Computed values

monoclinic SnGe5Se2Te4 [Cm, No. 8] was studied in HSE06, where its calculated widest gap in the density of states around E_F equals 0.485 eV and its calculated energy separation between the highest filled and lowest empty states equals 0.485 eV.
The (11-20) surface of NaSnN [P63mc] (6.6 Å film) was studied in HSE06, where its calculated band gap E_g equals 1.35 eV.
Ga substituting for Si (site 3 of 6) in SiGe [Pm] (1 in 12) was studied in PBE (remark: doubtful), where its energy of substitution equals 0.51 eV.
Within PBE, Br-site P (P_Br) in hexagonal ScV2N2Br [P-6m2, No. 187] (site fraction 1/4) is found to have a cell length a of 3.107 Å, a cell parameter along the c axis of 9.327 Å, an average of the 2 shortest interatomic distances from the doping site of 2.283 Å and a volume change per atom of -1.568 %.
A sheet of γ-GaSe [R3m] (3 layers) was studied in HSE06+D4, where its ionization energy equals 5.78 eV. Experiment gives GaSe (P-6m2) an ionisation energy of 5.4 eV (ultraviolet photoemission in ultrahigh vacuum).
Within PBE, Y2TaSbO8 [P2] is found to have a mixing energy relative to YTaO4 and YSbO4 in the P2/c structure of -1.022 meV/atom.
vacancy-ordered double perovskite rubidium hexachloropalladate(111) (film thickness 22.7 Å) was studied in HSE06, where its calculated minimum direct energy gap equals 2.421 eV.
Within HSE06, rock-salt lead selenide(001) (film thickness 12.4 Å) is found to have an EA of 3.25 eV. Experimentally, PbSe (Fm-3m) has an electron affinity of 4.2 eV.
Within PET-MAD-S 1.6 (machine-learned potential), rhombohedral Zn5S4Se [R3m, No. 160] is found to have an elastic stiffness coefficient c44 of 29.26 GPa.
trigonal Ti2NbAlC2 [P3m1, No. 156] was studied in r2SCAN, where its electronic density of states near the Fermi level (within about 0.4 eV) equals 0.314 states/eV per atom.
rhombohedral HgZnSSe(11-20) [R3m, No. 160] (film thickness 8.1 Å) was studied in PBEsol, where its mean nearest-neighbour distance equals 2.362 Å, its extent of the slab's atomic coordinates along the surface normal equals 6.640 Å and its min. internuclear distance equals 2.257 Å.
Within GLLB-SC, monoclinic GeSi2N4(001) [P21/m, No. 11] (film thickness 13.6 Å) is found to have a calculated band gap E_g of 2.88 eV.
Within PBE+D3(BJ), a sheet of 1T-tin disulfide (2-layer) is found to have an EA of 5.23 eV. In the lab, SnS2 (P-3m1) shows an electron affinity of 4.24 eV.
Hf-site Zr (ZrHf) (4-fold site) in tetragonal Hf3Ge2 [P4/mbm, No. 127] (site fraction 1/18) was studied in PBEsol (remark: doubtful: it includes the strain energy of another functional's geometry), where its energy of substitution equals -0.16 eV.
Within PBE, monoclinic Al5Ga3PAs7 [Cm, No. 8] is found to have a crystallographic density D_x of 4.014 g cm⁻³, a mean nearest-neighbour distance of 2.458 Å, a cell length a of 13.38 Å, a b lattice parameter of 4.039 Å, a cell parameter along the c axis of 13.98 Å and a β (conventional cell) of 100.0 deg.
orthorhombic Cd5S4Se(100) [Imm2, No. 44] (film thickness 6.2 Å) was studied in PBE (remark: doubtful: it includes the strain energy of another functional's geometry), where its surface energy σ equals 0.44 J/m².